Simulation summary

When a sheet of InCl3 is calculated with rSCAN (remark: doubtful: it includes the strain energy of another functional's geometry), the formation enthalpy is -1.4 eV/atom. We ran r²SCAN on Hf3Ti2Ga3 (P63/mcm) (+2.4% biaxial strain in the (0001) plane, other dimensions held) (remark: doubtful: the average over energy may be far from the value at the Fermi level itself, and can even change the other way) and found that its DOS within ~0.4 eV of E_F is 0.839 states/eV per atom. When TaWAs2 (No. 25) (-3.6% biaxial strain in the (100) plane) is calculated with PET-OMat-S (machine-learned potential), the mean atomic volume is 16 A^3/atom. We ran LAK on SrHfSe3 (Pm-3m) and found that its K_0 is 67 GPa. We ran r²SCAN on Cs2MnTe2 (No. 72) (-4.5% uniaxial strain along [010], other dimensions held) and found that its maximum spin magnetic moment on a single atom is 4.381 μB, its energy difference ΔE with respect to the unstrained lattice is 9.902 meV/atom and its tension-positive uniaxial stress is -1.666 GPa. When a sheet of CdI2 (+1.5% biaxial strain in its plane) is calculated with HSE06@PBE, the ionization potential is 7.0 eV. When NbRe3S4Te4 (No. 160) is calculated with r²SCAN, the ρ_calc is 7.953 g cm⁻³, the average nearest-neighbor distance ⟨d_NN⟩ is 2.497 Å, the lattice parameter a is 7.085 Å, the lattice parameter c is 18.59 Å and the average of the 3 shortest interatomic distances from the Nb site is 2.371 Å. We ran MACE-MPA-0 (machine-learned potential) on NaAsF6 (No. 225) and found that its mean atomic volume is 17 A^3/atom. We ran PBE+U on Cs4CuNiF8 (No. 123) and found that its lattice parameter a is 4.322 Å and its lattice parameter c is 14.66 Å. We ran r²SCAN on AsTaCl8 (P2) and found that its directional harmonic mean hole mass ⟨1/m_h*⟩⁻¹ is 2.058 m₀. We ran PBE on La2Fe3C6 (No. 65) and found that its total magnetic moment per atom is 0.2 μ_B/atom. When β-PdCu is calculated with PBEsol, the mean atomic volume is 13 A^3/atom. Measurements on it find a volume of 13.34 Å³/atom (diffraction). We ran PET-MAD-S 1.6 (machine-learned potential) on rocksalt LiCl (+2% uniaxial strain along [111]) and found that its energy difference ΔE with respect to the unstrained lattice is 1.308 meV/atom and its tension-positive uniaxial stress is 1.246 GPa. When Pt2GeNi (No. 31) is calculated with PET-OMat-S (machine-learned potential) (remark: without LO-TO splitting), the highest phonon wavenumber at q = 0 (without LO–TO splitting) is 223 cm⁻¹. We ran PBEsol on BaSrHf2O6 (No. 123) (-1.2% uniaxial strain along [001]) and found that its lattice parameter a is 4.134 Å, its lattice parameter c is 8.150 Å, its ρ_calc is 8.081 g cm⁻³, its average nearest-neighbor distance ⟨d_NN⟩ is 2.216 Å, its minimum first-shell distance around Hf is 2.013 Å and its maximum distance from Hf to its first-shell neighbors is 2.067 Å. When zinc-blende GaP (F-43m) is calculated with LAK, the polycrystalline Poisson's ratio ν (Hill average) is 0.216, the hardness (Vickers, empirical estimate) is 8.455 GPa, the isotropic aggregate V_P is 6.232 km/s, the polycrystalline transverse sound velocity is 3.751 km/s and the Debye temperature Θ_D from the average sound velocity is 447.6 K. In the lab, GaP (F-43m) shows a Poisson's ratio of 0.31 (single crystal), a Knoop hardness of 950 kgf/mm² (zinc-blende), a longitudinal speed of sound of 6.32 km/s (298 K), a transverse speed of sound of 3.75 km/s and a Debye temperature of 456 K (zincblende). When WMoS4 (P-6m2) is calculated with PBE+D3(BJ) (remark: without LO-TO splitting), the highest phonon wavenumber at q = 0 (without LO–TO splitting) is 468 cm⁻¹. We ran PBEsol on MoO3 (Pm-3m) and found that its mean atomic volume is 14 A^3/atom. Experiment gives MoO3 (Pnma) a volume of 12.69 Å³/atom (diffraction). When LuTaO4 (No. 119) is calculated with MACE-MPA-0 (machine-learned potential), the G_VRH is 48.63 GPa, the Young's modulus (Voigt–Reuss–Hill average) is 133.2 GPa, the C11 is 327.1 GPa, the C12 is 96.85 GPa, the C13 is 124.4 GPa and the C33 is 207.2 GPa. We ran PBEsol on BaGe (No. 63) (-1% uniaxial strain along [001]) and found that its maximum distance from Ge to its first-shell neighbors is 2.607 Å and its mean lateral strain ε_lat is 0.206 %. We ran PBEsol on ThGeO4 (No. 88) (+0.75% biaxial strain in the (001) plane) and found that its lowest optical-branch frequency at the BZ center (negative for an imaginary mode) is 111.7 cm⁻¹, its average high-frequency dielectric constant is 4.512, its long-wavelength refractive index n_∞ averaged over polarisation directions is 2.124 and its optical birefringence (extraordinary minus ordinary) is -0.004. Experiment gives unstrained ThGeO4 (I41/amd) a refractive index of 1.954 (at 589 nm, along c, polarizing microscope). When InNaO (No. 111) is calculated with PBEsol, the mean atomic volume is 21 A^3/atom. We ran WC on FeMnCdPb (No. 99) (at 3 GPa) and found that its DOS within ~0.2 eV of E_F is 0.868 states/eV per atom, its average v_F is 2.717 10⁵ m/s, its electron spin polarization in an energy window around E_F is -57.82 % and its maximum spin magnetic moment on a single atom is 3.466 μB. We ran GFN1-xTB (tight binding) on Ge3Si5 (No. 25) (+3% biaxial strain in the (001) plane) and found that its lowest optical-branch frequency at the BZ center (negative for an imaginary mode) is 74.00 cm⁻¹.